| formula | experiment | functional | remark | average volume per atom [Å³/atom] |
|---|---|---|---|---|
| trigonal tellurium | volume = 34.00 Å³/atom (diffraction) | MACE-MPA-0 (machine-learned potential) | doubtful: it relaxed to a cell whose proportions differ from the given one's by over 8% | 33 |